Calculated properties

Ga2B4As3N3 (space group P3m1) by GGA-PBEsol (remark: without LO-TO splitting) -> top optical phonon 1015 cm-1
KNbO3 (space group P4mm) by DD-r2SCANH -> calculated band gap 3.53 eV
Li₂YLuSeS₃ (space group Pm) by GGA-PBEsol -> energy of formation -1.85 eV/atom
AgCu₅ (space group P4/mmm), at 5 GPa by r²SCAN -> change in volume -3.077 %
Ga2AlPN2 (space group Imm2) by GGA-PBEsol -> calculated band gap 0.00 eV
IrCu2Al (space group F-43m) by r²SCAN -> energy of formation -0.34 eV/atom
Hf2Nb2In (space group I4/mmm) by HSE -> density of states within about 0.4 eV of the Fermi level 0.717 states/eV per atom
ScTa₃ (space group P6₃/mmc) by BEEF-vdW -> volume 19.8 Å³/atom
Mg₂GaSi (space group Amm2), -2.25% uniaxial strain along [100] by r2SCAN+SOC -> density of states within about 0.2 eV of the Fermi level 0.165 states/eV per atom, mean Fermi velocity 9.957 10⁵ m/s, energy relative to the unstrained cell 4.011 meV/atom, uniaxial stress, positive in tension -3.077 GPa
Co₂AlSi₂ (space group P-3m1), +3% biaxial strain in the (0001) plane by MS-PBEl -> density of states within about 0.2 eV of the Fermi level 0.339 states/eV per atom, energy relative to the unstrained cell 22.98 meV/atom, mean in-plane stress, positive in tension 9.671 GPa
NbV₂S₃ (space group R32) by LDA -> density of states within about 0.4 eV of the Fermi level 0.692 states/eV per atom, energy of mixing from NbS and VS in the P-6m2 structure 32.22 meV/atom
Sr₂CN₂Cl₂ (space group C2/m) by HSE -> calculated band gap 5.47 eV
LiTiNO (space group Pmmn) by GW (G0W0@HSE06) -> calculated band gap 2.46 eV
HfSn₂Se₅Te (space group Cm), on the lattice of HfPt2Se5Te by rVV10 -> lowest optical phonon at the zone centre (negative if imaginary) 33.14 cm⁻¹
HfFeNiSi₂ (space group I-4m2), -1.6% uniaxial strain along [001] by r2SCAN+SOC -> volume 13.2 Å³/atom
HgIn4Bi4Se (space group R3m) by GGA-PBEsol -> energy of formation 0.01 eV/atom
Cd2Zn2SeTe3 (space group Cm) by r2SCAN+D4 -> mean electron mass 0.10 m_e
Li₂InGaO₄ (space group I-4), at 12 GPa by r²SCAN -> volume 10.5 Å³/atom
MgCd₄Te₅ (space group I-4m2), -3% biaxial strain in the (001) plane by SCAN -> calculated smallest direct gap 1.225 eV
Pb₂CaAsBr₂Cl (space group P4/mmm) by GGA-PBEsol -> volume 30.6 Å³/atom
TaNbO₂Br₄I₂ (space group Cm), +1.6% uniaxial strain along [001] by optB86b-vdW -> calculated smallest direct gap 0.985 eV
SiSn (space group Pmma), at 8 GPa by GFN1-xTB (tight binding) -> volume 24.5 Å³/atom
MgAlIn₂ (space group I-4m2) by HSE (remark: without LO-TO splitting) -> top optical phonon 194 cm-1
B19 TiAu by r²SCAN -> lattice constant a 4.601 Å, lattice constant b 2.979 Å, lattice constant c 4.925 Å, density 12.05 g/cm³, mean distance to the nearest neighbour 2.830 Å; vs experiment: a = 4.622, b = 2.914, c = 4.897 Å (orthorhombic Pmma, 5 K, neutron powder diffraction, on the paper's own axes)
RuAuO₃ (space group Pmmm) by r²SCAN -> volume 11.9 Å³/atom
TaNb₄Mo (space group Cmmm), +2% uniaxial strain along [100] by r²SCAN -> lowest optical phonon at the zone centre (negative if imaginary) 115.2 cm⁻¹
Sn₅Se₃Te₂ (space group Immm) by PET-OMat-S (machine-learned potential) -> volume 29.8 Å³/atom
PbSi₂Ge₃ (space group Imm2) by r²SCAN -> energy of formation 0.13 eV/atom
TiVGe (space group I4/mmm), -0.5% uniaxial strain along [100] by r²SCAN -> density of states within about 0.2 eV of the Fermi level 0.519 states/eV per atom, energy relative to the unstrained cell 0.051 meV/atom, uniaxial stress, positive in tension -0.214 GPa
La₂CrNiO₆ (space group R-3) by PET-OMat-S (machine-learned potential) -> elastic constant C44 54.34 GPa, Poisson's ratio (Hill average) 0.315, longitudinal speed of sound in a polycrystal 6.004 km/s, transverse speed of sound in a polycrystal 3.122 km/s, elastic Debye temperature 453.5 K
Ga₃AlAs₂Sb₂ (space group Pmm2), on the lattice of Ga3AlP2Sb2 by MACE-MPA-0 (machine-learned potential) (remark: without LO-TO splitting) -> top optical phonon 346 cm-1
InAl₄SbAs₄ (space group R3m), -0.5% biaxial strain in the (11-20) plane by HSEsol+SOC -> calculated smallest direct gap 1.226 eV, energy relative to the unstrained cell 0.552 meV/atom, mean in-plane stress, positive in tension -0.724 GPa